{"formula": "Ca5Se4Te", "sg": "I4/m", "case": "-3% biaxial strain in the (001) plane, other dimensions held", "xc": "r2SCAN+D3(BJ)-ATM", "strain-induced change in total energy [meV per atom]": 22.79, "mean in-plane stress (negative in compression) [GPa]": -4.916}
{"formula": "1T-PdTe2", "case": "-2.25% axial strain along [0001] at fixed cross-section", "xc": "TM", "density of states N(E) averaged over approximately E_F ± 0.2 eV [states/eV per atom]": 0.485, "Fermi-surface average of v_F [10⁵ m/s]": 6.669, "strain-induced change in total energy [meV per atom]": 2.870, "tension-positive uniaxial stress [GPa]": -1.616}
{"formula": "Ga2AsSb", "sg": "P3m1", "xc": "HSE06", "E_form [eV/atom]": -0.31}
{"formula": "beryllium zinc sulfide (Be4ZnS5)", "sg": "R3m", "xc": "PBEsol", "static dielectric constant ε_0": 7.7}
{"formula": "Sn3Si4C3", "sg": "R3m", "case": "+1% biaxial strain in the (0001) plane", "xc": "PBEsol", "mean in-plane stress (negative in compression) [GPa]": 1.360}
{"formula": "intermetallic LaAuGa3", "sg": "I4mm", "xc": "PBEsol", "resistivity ρ at 300 K [micro-ohm cm]": 21.2}
{"formula": "SrTe", "sg": "F-43m", "xc": "LDA", "calculated lowest direct bandgap [eV]": 2.638, "experimental value": "SrTe (Fm-3m): smallest direct gap 3.6 eV (optical spectroscopy)"}
{"formula": "magnesium lanthanum sulfide (Mg2LaS3)", "sg": "P-3m1", "xc": "PBEsol", "E_form [eV/atom]": -1.65}